Simulation summary

| Formula | Symmetry | Method | Remark | Result | measured |
|---|---|---|---|---|---|
| Ba2LuSbO6(3 1 1) surface | Fm-3m, no. 225 | DFT (r2SCAN) | may be polar | surface energy γ 1.53 J/m2 | - |
| Sr3Cu3Zn | Imm2, no. 44 | DFT (r2SCAN) | - | K0 31 GPa | - |
| MgZr2Cu | P4/mmm | DFT (r2SCAN) | - | maximum local moment m_max 0.50 μB; saturation magnetization 0.00 T; unsigned degree of spin polarisation at EF 0.00 %; E(lowest non-FM order) − E(FM) -12 meV per magnetic atom | - |
| Mn6ZnGaN2 | P4/mmm, no. 123 | DFT (r2SCAN) | - | enthalpy of formation -0.40 eV/atom | - |
| CuFe2V3O12 | P-1, no. 2 | r2SCAN+U | - | enthalpy of formation -1.88 eV/atom | - |
| Rb2ZrSe3 | C2/c, no. 15 | r2SCAN+rVV10 | - | calculated band gap Eg 1.64 eV | - |
| β-BiTaO4 | - | hybrid DFT (HSE06) | - | calculated smallest valence-to-conduction band separation at the same k-point 4.15 eV | band gap = 2.77 eV (powder, UV-visible diffuse reflectance) |
| Ag2ZnSiSe4(1 1 0) surface | Pc, no. 7 | DFT (r2SCAN) | - | surface energy γ 0.24 J/m2 | - |
| Sn2SiSe6 | Ibam, no. 72 | r2SCAN+rVV10 | - | mass per unit volume 4.47 g cm⁻³; energy above the convex hull of competing phases 80 meV/atom; cohesive energy 3.49 eV/atom | - |
| Tc2Ge(1 1 0) surface | I4/mmm, no. 139 | DFT (r2SCAN) | - | vacuum work function 4.44 eV | - |
| PrMnO4(1 0 0) surface | I41/amd, no. 141 | HSE06, as a correction to r2SCAN+rVV10 | 4f levels left out | ionization energy I from DFT-HSE06 7.52 eV; electron affinity (EA) from the HSE06 hybrid functional 4.31 eV | - |
| TaMnPt6(1 1 3) surface | P4/mmm, no. 123 | DFT (r2SCAN) | - | vacuum work function 5.05 eV | - |
| NaTl3Se4 | P4/mcc, no. 124 | hybrid DFT (HSE06) | - | calculated smallest valence-to-conduction band separation at the same k-point 1.62 eV | - |
| Cr3IrN | Pm-3m, no. 221 | DFT (r2SCAN) | - | mass per unit volume 10.27 g cm⁻³; energy above the convex hull of competing phases 94 meV/atom; cohesive energy 4.81 eV/atom; total density of states (TDOS) at EF 0.58 per eV per atom | - |
| Ti2Co12P7 | P-6, no. 174 | DFT (r2SCAN) | - | average volume per atom 11.0 Å^3/atom | - |
| Tm3ZnN | Pnma, no. 62 | DFT (r2SCAN) | - | mass per unit volume 9.83 g cm⁻³; energy above the convex hull of competing phases -20 meV/atom; total density of states (TDOS) at EF 0.10 per eV per atom | - |